Q: What does SCAN give for In3BP4 (Amm2) (remark: doubtful: it includes the strain energy of another functional's geometry)?
A: The E_f is -0.07 eV per atom.

Task: estimate the PET-OMat-S (machine-learned potential) result for ordered Sn0.8Ge0.2Se (No. 79).
Answer: atomic volume 27.1 Å³ per atom

Task: estimate the PET-OMat-S (machine-learned potential) result for AuSn2Bi (No. 123).
Answer: incompressibility 55 GPa

Task: estimate the PBEsol+SOC result for MoP2 (No. 205).
Answer: net magnetization 0.67 μB per atom

Task: estimate the HSE06 result for LaCu2Ga2 (No. 129).
Answer: calculated bandgap energy 0.00 eV

Q: What does HSE06 give for Ac2O3 (No. 164) ((0001) plane strained biaxially by -3%)?
A: The atomic volume is 17.7 Å³ per atom.
Measurements on unstrained Ac2O3 (P-3m1) find a volume of 18.16 Å³/atom (diffraction).

Q: What does HSE06+D3(BJ) give for TaS2 (No. 166) (-3% strain applied along the [11-20] axis)?
A: The calculated bandgap energy is 0.00 eV.

Task: estimate the r2SCAN+rVV10 result for Ga4AlAsN6 (No. 146).
Answer: average electron effective mass 0.31 m0

Task: estimate the LDA result for CaCrNiAs2 (I-4m2) (spins parallel).
Answer: calculated bandgap energy 0.00 eV

Q: What does HISS give for CrPtF6 (No. 2) (in the ferromagnetic phase)?
A: The net magnetization is 0.25 μB per atom.

Task: estimate the vdW-DF-cx result for C12H10Cl2CdN2O4 (No. 2).
Answer: average electron effective mass 5.86 m0

Task: estimate the HSE06 result for In2Ga3Al2P7 (R3m) (-1.5% uniaxial strain along [1-100]).
Answer: calculated bandgap energy 1.67 eV